| Compound | Space group | System | Theory | Remark | Result | measured |
|---|---|---|---|---|---|---|
| NiPdRh4S8 | F-43m | -2.4% biaxial strain in the (001) plane | PBE | - | crystallographic density Dx 5.917 g cm⁻³; ⟨dNN⟩ 2.289 Å; minimum distance from Rh to its nearest neighbors 2.353 Å; longest Rh bond length in the first coordination shell 2.404 Å; out-of-plane strain normal to (001) 2.878 % | - |
| N6Nb2Ta2WZr | P-6 | - | PBE | - | crystallographic density Dx 10.76 g cm⁻³; ⟨dNN⟩ 2.090 Å; unit-cell parameter a 5.248 Å; lattice parameter c 5.869 Å; average nearest-neighbor distance at the 6-coordinate Zr site 2.225 Å | - |
| HfO4Pb | Cmmm | - | PBE | - | crystallographic density Dx 9.096 g cm⁻³; ⟨dNN⟩ 2.113 Å; unit-cell parameter a 7.036 Å; b-axis lattice constant 7.059 Å; lattice parameter c 3.306 Å; average nearest-neighbor distance at the 6-coordinate Pb site 2.199 Å | - |
| GeO8Pb2Si | P3m1 | - | PBEsol | - | crystallographic density Dx 3.622 g cm⁻³; ⟨dNN⟩ 1.799 Å; unit-cell parameter a 5.664 Å; lattice parameter c 10.61 Å; average nearest-neighbor distance at the 4-coordinate Pb site 1.996 Å | - |
| As3Cu4Mn4P | Amm2 | +2% biaxial strain in the (001) plane | PBEsol | not the ground state | crystallographic density Dx 7.565 g cm⁻³; ⟨dNN⟩ 2.378 Å | - |
| ScB2N3 | R-3c | - | rev-vdW-DF2 | - | crystallographic density Dx 3.005 g cm⁻³; ⟨dNN⟩ 1.557 Å; unit-cell parameter a 4.874 Å; lattice parameter c 17.50 Å; average nearest-neighbor distance at the 3-coordinate Sc site 2.060 Å | - |
| La2O6SnZn | Fm-3m | - | PBEsol | - | crystallographic density Dx 7.249 g cm⁻³; ⟨dNN⟩ 2.160 Å; unit-cell parameter a 7.996 Å; average nearest-neighbor distance at the 6-coordinate Sn site 2.006 Å | - |
| rhombohedral Bi2MnSe4 | - | - | rev-vdW-DF2 | - | crystallographic density Dx 7.125 g cm⁻³; ⟨dNN⟩ 2.800 Å; unit-cell parameter a 4.067 Å; lattice parameter c 38.49 Å; average nearest-neighbor distance at the 3-coordinate Se site 2.791 Å | Bi2MnSe4 (R-3m): a = 4 Å (film, 20 layers, STM atomic imaging) |
| ordered ZnS0.5Se0.5 | P3m1 | - | r2SCAN | - | crystallographic density Dx 4.751 g cm⁻³; ⟨dNN⟩ 2.372 Å; unit-cell parameter a 3.902 Å; lattice parameter c 12.82 Å; average nearest-neighbor distance at the 4-coordinate Zn site 2.395 Å | - |
| ScAl3N4 | C2/m | - | PBEsol | - | crystallographic density Dx 3.553 g cm⁻³; ⟨dNN⟩ 1.932 Å; unit-cell parameter a 10.33 Å; b-axis lattice constant 3.377 Å; lattice parameter c 10.35 Å; β (conventional cell) 109.7 degrees | - |
| zinc oxide | R-3m | - | r²SCAN+D3(BJ) | - | crystallographic density Dx 6.982 g cm⁻³; ⟨dNN⟩ 2.131 Å; unit-cell parameter a 3.015 Å; lattice parameter c 7.374 Å; average nearest-neighbor distance at the 2-coordinate Zn site 2.131 Å | ZnO (P63mc): density 5.61 g/cm³ (bulk) |
| CdO | P63mc | - | PBEsol | - | crystallographic density Dx 6.532 g cm⁻³; ⟨dNN⟩ 2.196 Å; unit-cell parameter a 3.596 Å; lattice parameter c 23.32 Å; average nearest-neighbor distance at the 4-coordinate O site 2.197 Å | CdO (cubic, Fm-3m): density 8150 kg/m³ (298 K) |
| B1 indium nitride | - | at 3 GPa | PBE | - | crystallographic density Dx 8.356 g cm⁻³; ⟨dNN⟩ 2.339 Å; min. NN distance for In 2.339 Å | InN (wurtzite, P63mc) at ambient pressure: density 6.88 g/cm³ (300 K) |
| Co4ErSi | P-6m2 | - | PBE | - | crystallographic density Dx 8.743 g cm⁻³; ⟨dNN⟩ 2.455 Å; unit-cell parameter a 5.031 Å; lattice parameter c 3.735 Å; average nearest-neighbor distance at the 18-coordinate Er site 3.057 Å | - |
| C15 GdNi2 | - | - | PBEsol | - | crystallographic density Dx 10.29 g cm⁻³; ⟨dNN⟩ 2.646 Å; unit-cell parameter a 7.078 Å; average nearest-neighbor distance at the 6-coordinate Ni site 2.502 Å | a = 7.213 Å (C15) |
| WSiO4 | I41md | - | PBEsol | - | crystallographic density Dx 8.131 g cm⁻³; ⟨dNN⟩ 1.792 Å; unit-cell parameter a 6.117 Å; lattice parameter c 6.025 Å; average nearest-neighbor distance at the 6-coordinate W site 2.013 Å | - |
| TiFePd3Ni3 | P-4m2 | - | PBEsol | - | crystallographic density Dx 9.823 g cm⁻³; ⟨dNN⟩ 2.564 Å; unit-cell parameter a 3.704 Å; lattice parameter c 7.381 Å; average nearest-neighbor distance at the 12-coordinate Ti site 2.661 Å | - |
| ordered Ga0.6In0.4N | R-3m | - | PBE | - | crystallographic density Dx 7.656 g cm⁻³; ⟨dNN⟩ 2.197 Å; unit-cell parameter a 3.144 Å; lattice parameter c 38.69 Å; average nearest-neighbor distance at the 6-coordinate Ga site 2.172 Å | - |
| As2PbSi | R3m | - | PBE+D3(BJ) | - | crystallographic density Dx 5.637 g cm⁻³; ⟨dNN⟩ 2.458 Å; unit-cell parameter a 3.883 Å; lattice parameter c 26.07 Å; average nearest-neighbor distance at the 4-coordinate Si site 2.430 Å | - |
| rock-salt TiN | Fm-3m | -0.5% uniaxial strain along [110] | PBEsol | - | crystallographic density Dx 5.543 g cm⁻³; ⟨dNN⟩ 2.099 Å; minimum distance from N to its nearest neighbors 2.099 Å; longest N bond length in the first coordination shell 2.104 Å; mean transverse normal strain 0.126 % | unstrained TiN (face-centred cubic, Fm-3m): density 5.4 g/cm³ (298 K) |
| Ni3RuSi8 | Cmmm | - | PBEsol | - | crystallographic density Dx 5.160 g cm⁻³; ⟨dNN⟩ 2.344 Å; unit-cell parameter a 7.742 Å; b-axis lattice constant 10.87 Å; lattice parameter c 3.838 Å; average nearest-neighbor distance at the 8-coordinate Ru site 2.393 Å | - |
| InAl2As3 | P3m1 | - | PBEsol | - | crystallographic density Dx 4.434 g cm⁻³; ⟨dNN⟩ 2.487 Å; unit-cell parameter a 4.099 Å; lattice parameter c 20.25 Å; average nearest-neighbor distance at the 4-coordinate As site 2.519 Å | - |
| CuGe3SSe3 | R3m | - | PBE | - | crystallographic density Dx 5.578 g cm⁻³; ⟨dNN⟩ 2.644 Å; unit-cell parameter a 3.855 Å; lattice parameter c 38.20 Å; average nearest-neighbor distance at the 6-coordinate Cu site 2.655 Å | - |
| Ag2NiRu | P4/mmm | - | PBE | - | crystallographic density Dx 10.34 g cm⁻³; ⟨dNN⟩ 2.707 Å; unit-cell parameter a 2.707 Å; lattice parameter c 8.224 Å; average nearest-neighbor distance at the 14-coordinate Ag site 2.926 Å | - |
| Ba3Te7Zr2 | I4/mmm | - | r2SCAN | - | crystallographic density Dx 5.436 g cm⁻³; ⟨dNN⟩ 3.033 Å; unit-cell parameter a 5.635 Å; lattice parameter c 28.62 Å; average first-shell bond length around the Te site 2.851 Å | - |
| Ba2Br2O | Ibam | - | LDA | - | crystallographic density Dx 5.160 g cm⁻³; ⟨dNN⟩ 2.774 Å; unit-cell parameter a 7.027 Å; b-axis lattice constant 12.83 Å; lattice parameter c 6.433 Å; average nearest-neighbor distance at the 10-coordinate Br site 3.533 Å | a = 7.269, b = 13.004, c = 6.586 Å (re-indexed published powder X-ray pattern, on the paper's own axes) |
| VPtSi | F-43m | - | PBEsol | - | crystallographic density Dx 9.480 g cm⁻³; ⟨dNN⟩ 2.498 Å; unit-cell parameter a 5.769 Å; average nearest-neighbor distance at the 4-coordinate V site 2.498 Å | - |
| ZrTi3O8 | P2 | - | PBE | - | crystallographic density Dx 4.553 g cm⁻³; ⟨dNN⟩ 1.898 Å; unit-cell parameter a 4.692 Å; b-axis lattice constant 5.632 Å; lattice parameter c 5.008 Å; β (conventional cell) 90.99 degrees | - |
| CdN2RbY | Ima2 | - | PBEsol | - | crystallographic density Dx 4.394 g cm⁻³; ⟨dNN⟩ 2.404 Å; unit-cell parameter a 8.164 Å; b-axis lattice constant 8.657 Å; lattice parameter c 13.47 Å | - |
| antifluorite lithium sulfide | Fm-3m | +1% biaxial strain in the (001) plane | PBEsol | - | crystallographic density Dx 1.661 g cm⁻³; ⟨dNN⟩ 2.461 Å; minimum distance from S to its nearest neighbors 2.461 Å; longest S bond length in the first coordination shell 2.461 Å; out-of-plane strain normal to (001) -0.454 % | unstrained Li2S (Fm-3m): density 1.7 g/cm³ |
| Ca3O9Sn2Zr | Cmmm | - | PBE | - | crystallographic density Dx 4.774 g cm⁻³; ⟨dNN⟩ 2.149 Å; unit-cell parameter a 5.771 Å; b-axis lattice constant 17.45 Å; lattice parameter c 4.097 Å; average nearest-neighbor distance at the 12-coordinate Ca site 2.900 Å | - |
| BaCa2S3 | P-3m1 | - | PBEsol | - | crystallographic density Dx 3.435 g cm⁻³; ⟨dNN⟩ 2.899 Å; unit-cell parameter a 4.140 Å; lattice parameter c 10.21 Å; average nearest-neighbor distance at the 6-coordinate Ca site 2.861 Å | - |